First-principles data

Al3AsS3 (Pmm2, no. 25)
functional: r2SCAN+rVV10
density: 2.71 g/cm^3
formation energy with respect to competing phases: 40 meV per atom
atomization energy per atom: 4.39 eV/atom

ordered In0.5Al0.5P (I-42d, no. 122)
functional: HSE06
enthalpy of formation: -0.54 eV/atom

NaZr6C3O6 (P-31m, no. 162)
functional: r2SCAN
volume per atom: 14.5 Å³/atom

Y2Zr3N6 (C2/m)
functional: r2SCAN
volume per atom: 14.1 Å³/atom

CsSc7Ir6Pt2Al3Te2 (Pmmm, no. 47)
functional: r2SCAN
volume per atom: 20.1 Å³/atom

TiFeOsSi (F-43m, no. 216)
functional: r2SCAN
net magnetization: 0.00 μ_B/atom

Ni6V2O9 (10-2) (C2/m, no. 12)
functional: r2SCAN
remark: may be polar
γ_surf: 1.22 J/m^2

ordered CrBr1.5Cl1.5 (R3, no. 146)
functional: r2SCAN+U+rVV10
volume per atom: 24.5 Å³/atom

K5SnO3 (C2/m, no. 12)
functional: r2SCAN+rVV10
G: 5 GPa
elastic modulus: 13 GPa

Lu4Pd3 (I4/mmm, no. 139)
functional: r2SCAN+rVV10
density: 11.41 g/cm^3
formation energy with respect to competing phases: 37 meV per atom
atomization energy per atom: 5.31 eV/atom
D(E_F): 0.67 per eV per atom

thortveitite (Sc2Si2O7) (C2/m), ion: Cu, by: interstitial, directions: 1
functional: r2SCAN (on a learned potential's structures, which DFT didn't relax again where its forces were small, with any size correction from that potential's own relaxations)
E_m (Cu_i, lowest-barrier path): 0.61 eV

Mg23ZnSb4As4N8 (Amm2, no. 38), face: (0 1 0)
functional: a search for surface states (r2SCAN)
calculated combined extension of occupied and unoccupied surface states into the gap: 0.11 eV
calculated band gap narrowing due to occupied surface states: 0.00 eV
calculated energy depth to which empty surface states extend into the bandgap: 0.11 eV

anatase-type SnO2 (I41/amd)
functional: HSE06
volume per atom: 13.5 Å³/atom
lab value: SnO2 (P42/mnm): volume = 11.92 Å³/atom (diffraction)

Tb2Tc3Ga (P63/mmc, no. 194)
functional: r2SCAN
volume per atom: 18.3 Å³/atom

Y2BeTe4 (Pnma, no. 62), neutral missing Y atom, Y-rich
functional: r2SCAN+rVV10
formation energy E_f: 6.52 eV

Cs5BiNbO3 (Cmc21, no. 36)
functional: r2SCAN+rVV10
enthalpy of formation: -1.58 eV/atom

alpha-Sr2V2O7 (P-1, no. 2)
functional: r2SCAN
calculated direct band gap: 3.86 eV
lab value: band gap = 2.97 eV (powder, UV-visible absorption edge)

YAlO3 (12-32) (R-3c, no. 167)
functional: r2SCAN
γ_surf: 1.63 J/m^2

Ba5O(PO4)3 (P63/m, no. 176)
functional: r2SCAN
bulk modulus: 69 GPa

LiGaBr4 (I-4, no. 82)
functional: r2SCAN
density: 3.42 g/cm^3
formation energy with respect to competing phases: -35 meV per atom
atomization energy per atom: 2.86 eV/atom

ScCoSi (P-62m)
functional: r2SCAN
volume per atom: 14.8 Å³/atom

Sc6B8NF (R3m, no. 160)
functional: r2SCAN
G: 130 GPa
elastic modulus: 307 GPa

NbMo3Co4Si4 (C2, no. 5)
functional: r2SCAN
G: 147 GPa
elastic modulus: 371 GPa

Hf2TiGe2 (P4/mbm)
functional: r2SCAN
bulk modulus: 141 GPa

Ba4Sc7HfZr4SbS23 (P1, no. 1)
functional: r2SCAN+rVV10
net magnetization: 0.00 μ_B/atom

Na2Li2ZnTeO6 (010) (C2/m, no. 12)
functional: r2SCAN
γ_surf: 0.53 J/m^2

KBiO2 (C2/c, no. 15)
functional: r2SCAN
density: 6.08 g/cm^3
formation energy with respect to competing phases: -42 meV per atom
atomization energy per atom: 3.70 eV/atom

ErNiIn (P-62m, no. 189)
functional: r2SCAN
enthalpy of formation: -0.57 eV/atom

Sr16Bi7PdPtSc7O48 (P-1, no. 2)
functional: r2SCANh
calculated band gap including spin-orbit coupling: 1.41 eV
density: 6.54 g/cm^3
formation energy with respect to competing phases: 5 meV per atom

Cd3(BO3)2 (P-1, no. 2)
functional: evGW0 from r2SCAN
minimum vertical QP gap in eigenvalue-only self-consistent GW with fixed W (evGW0): 4.51 eV

Al(TeO3)(OH) (P21/m, no. 11)
functional: r2SCAN+D4
formation energy with respect to competing phases: 23 meV per atom

A-site-ordered perovskite YCu3Fe4O12
functional: r2SCAN+U
G: 102 GPa
elastic modulus: 264 GPa